Calculated properties

Sc<sub>2</sub>In<sub>2</sub>AlN<sub>5</sub> in No. 160 by DFT (PBEsol) => electron band mass 0.40 m0
MoSe<sub>2</sub>, nanosheet, uniaxial strain ε<sub>xx</sub> = +1%, x ∥ shortest lattice vector by DFT (PBE) => average nearest-neighbour interatomic distance 2.538 angstrom, vertical height h between the lowest and highest atoms 3.330 angstrom, shortest Se nearest-neighbour distance 2.538 angstrom, first-shell Se bond distance (max.) 2.546 angstrom, transverse in-plane strain ε<sub>trans</sub> -0.232 %
Sn<sub>2</sub>Si<sub>4</sub>CGe<sub>5</sub> in No. 8, at 6 gigapascals by r2SCAN meta-GGA => first-shell Sn bond distance (max.) 2.231 angstrom, relative volume variation -6.338 %
GaAlSb<sub>2</sub> in No. 160, -3% isotropic strain within the (0001) plane by DFT-LDA => strain component in the direction normal to (0001) 1.712 %
LaCeH6 in R-3m, +3% biaxial strain in the (11-20) plane, other dimensions held by DFT (PBE) => average nearest-neighbour interatomic distance 2.400 angstrom, shortest Ce nearest-neighbour distance 2.401 angstrom, first-shell Ce bond distance (max.) 2.441 angstrom
2H-GaS, (0001)-plane biaxial strain: -2.25%, cell clamped out of plane by PBE+D3 => E<sub>strained</sub> − E<sub>unstrained</sub> 10.81 meV/atom, avg. in-plane stress (+ = tension) -3.399 GPa
HfSiC<sub>2</sub> in No. 186 by r2SCAN meta-GGA => cell volume per atom 13.2 A^3/atom
4H diamond (C) by SCAN => cell volume per atom 5.6 A^3/atom; vs expt.: C (Fd-3m): volume 5.67 Å³/atom (293 K, diffraction)
CoNi<sub>2</sub>Cu<sub>2</sub> in No. 160, -0.5% isotropic strain within the (0001) plane by SevenNet-l3i5 (machine-learned potential) => cell volume per atom 11.2 A^3/atom
ScFeRh in Imma, -1.5% biaxial strain in the (001) plane by DFT (PBE) => magnetization M 0.66 μ_B/atom
Li2NbSbO6 in R3 by DFT-LDA (remark: doubtful) => hole effective mass (harmonic mean over directions) 2.238 m0
CdBeSSe in No. 156 by DFT (PBE) (remark: doubtful) => mean electronic dielectric constant ε<sub>∞</sub> 6.540, directionally averaged long-wavelength refractive index 2.557